We ran PET-OMAD-S (machine-learned potential) on Ta2Au2In (I4/mmm) and found that its elastic constant C11 is 167.3 GPa, its elastic constant C12 is 172.6 GPa, its elastic constant C13 is 107.1 GPa, its elastic constant C33 is 178.1 GPa and its elastic constant C44 is 32.90 GPa.

We ran DFT (PBEsol) on Ti2NbAl3 (Cmmm) and found that its lowest optical phonon at the zone centre (negative if imaginary) is 216.2 cm⁻¹.

We ran HSE06 hybrid DFT on Cr3N2 (R-3m) and found that its theoretical band gap is 0.00 eV.

When CaZnGa6 (P4/mmm) is calculated with PET-OMat-S (machine-learned potential), the volume is 19.6 Å³/atom.

We ran r2SCAN meta-GGA on BaCaGe4S10 (P1) (remark: doubtful) and found that its hole mass (harmonic mean over directions) is 0.778 m_e.

We ran DFT (PBEsol) on Al3Ga5Si4O20 (P1) (remark: doubtful: the cell isn't fully relaxed) and found that its mean electronic relative permittivity is 3.109 and its long-wavelength refractive index (mean over directions) is 1.763.

We ran DFT (PBEsol) on RbNaLi2S2 (P4mm) and found that its mean electron mass is 0.34 m_e.

When c-Zr3N4 (I-43d) (-1% (001) biaxial strain) is calculated with HSE06 hybrid DFT, the volume is 10.8 Å³/atom. Experiment gives unstrained Zr3N4 (I-43d) a volume of 10.94 Å³/atom (diffraction).